Mn3O4 (I41/amd) by MS2 => a 5.736 Å, c lattice constant 9.427 Å; vs experiment: a = 5.76, c = 9.41 Å (hausmannite)
HoN (Fm-3m) by r²SCAN => a 4.857 Å; vs experiment: a = 4.87 Å (powder)
Ga3Pr3Ge2O10S3 (P-62c, no. 190) by PBE+D3 => a 10.122 Å, c lattice constant 7.407 Å
Fe7C3 (Pnma) by r2SCAN+D3 => a 4.484 Å, lattice constant b 6.834 Å, c lattice constant 11.773 Å; vs experiment: a = 4.537, b = 6.892, c = 11.913 Å (diffraction, on the paper's own axes)
Th3Si2 (P4/mbm, no. 127) by r²SCAN => a 7.856 Å, c lattice constant 4.167 Å; vs experiment: a = 7.835, c = 4.154 Å (tetragonal)
NbYbSr2O6 (P21/c, no. 14) by RPBE => a 5.884 Å, lattice constant b 5.942 Å, c lattice constant 10.187 Å, interaxial angle β 125.05 degrees; vs experiment: a = 5.79, b = 5.817 Å (295 K, neutron powder diffraction, on the paper's own axes)
RuO2 (Pa-3) by vdW-DF2 => a 4.985 Å; vs experiment: a = 4.859 Å (time-of-flight neutron powder diffraction)
InSmBa2Se5 (Cmc21, no. 36) by r2SCAN+rVV10 => a 4.302 Å, lattice constant b 18.905 Å, c lattice constant 13.325 Å; vs experiment: a = 4.287, b = 18.805, c = 13.25 Å (153 K, diffraction, on the paper's own axes)
cubic MoAg2O4 by RPBE => a 9.638 Å; vs experiment: a = 9.28 Å (H1_1 (spinel type), diffraction)
Bi4Pb7Se13 (C2/m, no. 12) by rev-vdW-DF2 => a 14.174 Å, lattice constant b 4.250 Å, c lattice constant 23.701 Å, interaxial angle β 96.79 degrees; vs experiment: a = 13.991, b = 4.262, c = 23.432 Å (300 K, on the paper's own axes)
Zn2P2S6 (C2/m, no. 12) by RPBE => a 6.094 Å, lattice constant b 10.556 Å, c lattice constant 8.575 Å, interaxial angle β 105.55 degrees; vs experiment: a = 5.98, b = 10.347, c = 6.806 Å (295 K, powder XRD, on the paper's own axes)
AgTi2 (I4/mmm, no. 139) by optB86b-vdW => a 2.913 Å, c lattice constant 11.929 Å; vs experiment: a = 2.95 Å (MoSi2 type (C11b))
CsCl-type AlIr by r²SCAN => a 2.996 Å; vs experiment: a = 2.987 Å (B2, Ir-rich, nominal 49 at.% Al, powder metallurgy alloy, XRD)
Li2WO3(TeO3) (P21/c) by LAK => a 5.443 Å, lattice constant b 13.161 Å, c lattice constant 8.528 Å, interaxial angle β 124.61 degrees
Cs2Ba3P4O14 (P212121, no. 19) by HSE => a 9.004 Å, lattice constant b 9.775 Å, c lattice constant 18.827 Å; vs experiment: a = 9.017, b = 9.606, c = 18.689 Å (296 K, diffraction, on the paper's own axes)
TiCoO3 (R-3, no. 148) by r2SCAN+U => a 5.080 Å, c lattice constant 13.897 Å; vs experiment: a = 5.066, c = 13.918 Å (ilmenite type, 298 K, X-ray diffraction)
InNaSe2 (R-3m, no. 166) by optB88-vdW => a 4.031 Å, c lattice constant 20.913 Å; vs experiment: a = 3.972, c = 20.89 Å (powder, X-ray diffraction)
Al3U (Pm-3m, no. 221) by BLYP => a 4.349 Å; vs experiment: a = 4.287 Å (cubic)
spinel Cr2CdO4 (Fd-3m, no. 227) by MS2 => a 8.602 Å; vs experiment: a = 8.6 Å (H1_1 (spinel type), diffraction)
blue bronze Mo10K3O30 by BLYP => a 19.565 Å, lattice constant b 7.624 Å, c lattice constant 10.551 Å, interaxial angle β 121.04 degrees
AlB2-type YB2 (P6/mmm) by BEEF-vdW => a 3.294 Å, c lattice constant 3.862 Å; vs experiment: a = 3.298, c = 3.843 Å (hexagonal)
CuDyGe (P63mc, no. 186) by revPBE => a 4.279 Å, c lattice constant 7.387 Å; vs experiment: a = 4.231, c = 7.179 Å (polycrystal, 300 K, powder XRD)
AgTaO3 (R3c) by r2SCANh => a 5.516 Å, c lattice constant 13.727 Å; vs experiment: a = 5.528, c = 13.716 Å (trigonal)
beta-Na2S2 (P63/mmc, no. 194) by r2SCAN+D4 => a 4.439 Å, c lattice constant 10.158 Å; vs experiment: a = 4.494, c = 10.228 Å (X-ray rotation and powder photographs)
Tl4CdI6 (P4/mnc) by GGA-PBEsol => a 9.005 Å, c lattice constant 9.601 Å; vs experiment: a = 9.229, c = 9.605 Å (293 K, diffraction)
hexagonal InTbO3 (P63cm, no. 185) by r²SCAN => a 6.310 Å; vs experiment: a = 6.319, c = 12.295 Å (hexagonal YMnO3 type)
A15 Mo3Si by GGA-PBEsol => a 4.861 Å; vs experiment: a = 4.89 Å
NbFeSb (F-43m) by PBE+U => a 5.947 Å; vs experiment: a = 5.95 Å (half-Heusler, ceramic)
copper metaborate CuB2O4 by GGA-PBEsol => a 11.483 Å, c lattice constant 5.621 Å; vs experiment: a = 11.528, c = 5.607 Å (tetragonal)
CrB-type ScSi by B3LYP => a 4.027 Å, lattice constant b 9.938 Å, c lattice constant 3.678 Å; vs experiment: a = 3.988, b = 9.882, c = 3.659 Å (powder, experimental cell quoted from ICSD 42946, on the paper's own axes)
Ag2PdO2 (Immm) by AM05 => a 2.982 Å, lattice constant b 4.491 Å, c lattice constant 10.021 Å; vs experiment: a = 3.008, b = 4.555, c = 9.898 Å (diffraction, on the paper's own axes)
Ga4Bi2O9 (Pbam, no. 55) by BLYP => a 8.167 Å, lattice constant b 8.586 Å, c lattice constant 6.066 Å; vs experiment: a = 7.733, b = 8.173, c = 5.823 Å (293 K, diffraction, on the paper's own axes)